Calculated properties

With PET-OMat-S (machine-learned potential), we obtain for MoN₂ (P6₃/mmc, hexagonal) (pressure: 2.5 GPa) a volume of 9.5 Å³ per atom.
Calculations on Bi₄MgO₈ (P1̄, triclinic) ((001)-plane biaxial strain: -1%) with evGW0@r2SCAN yield a calculated band gap of 2.35 eV.
With SCAN+rVV10, we obtain for Ag₃FrS₂ (P3̄m1, trigonal) a volume of 30.2 Å³ per atom.
With DFT (r2SCAN), we obtain for AgPbTeF (P4/nmm) (at 6 GPa) (remark: without LO-TO splitting) a highest zone-center phonon of 258 cm⁻¹.
With PET-OMAD-S (machine-learned potential), we obtain for SrCuSeF (P4/nmm) (+1% uniaxial strain along [110]) a lowest optical phonon at the zone centre (negative if imaginary) of 46.84 cm⁻¹.
As measured, ZnTe (P63mc) has a volume of 27.59 Å³/atom (diffraction). With PBEsol+D3, we obtain for hexagonal ZnTe (P6₃mc, hexagonal) a volume of 27.2 Å³ per atom.
Calculations on Al₂GaSb₃ (Imm2, orthorhombic) with evGW@r2SCAN yield a calculated band gap of 1.47 eV.
Calculations on ZnSnS₂ (C2, monoclinic) with DFT (PBEsol) yield a calculated band gap of 0.40 eV.
With r2SCAN+D3(BJ), we obtain for YHBr₂ (P6₃/mmc, hexagonal) ((0001)-plane biaxial strain: +2.4%) (remark: without LO-TO splitting) a highest zone-center phonon of 1020 cm⁻¹.
Calculations on ZrZnIn₂N₄ (Pm, monoclinic) with DFT (PBEsol) (remark: doubtful) yield a static dielectric constant of 14.0.
Calculations on Na₃HF₂ (Immm, orthorhombic) with hybrid DFT (HSE06) (remark: doubtful: it includes the strain energy of another functional's geometry) yield a formation energy of -1.95 eV per atom.
Calculations on TaTi₅ (P6̄2m, hexagonal) with DFT (PBEsol) yield a lowest optical phonon at the zone centre (negative if imaginary) of 57.55 cm⁻¹.
Calculations on HfSn₂GeN₄ (Cm, monoclinic) with DFT (r2SCAN) yield a static dielectric constant of 20.2.
With hybrid DFT (HSE06), we obtain for Sr₄La (R3̄m, rhombohedral) a bulk modulus of 14 GPa.
Calculations on In₂LiAuO₄ (P6̄m2, hexagonal) (pressure: 4 GPa) with DFT (PBEsol) yield a volume of 13.6 Å³ per atom.
With hybrid DFT (HSE06), we obtain for Ga₃Y₄Ag (P4/mmm, tetragonal) (remark: doubtful: it includes the strain energy of another functional's geometry) a formation energy of -0.61 eV per atom.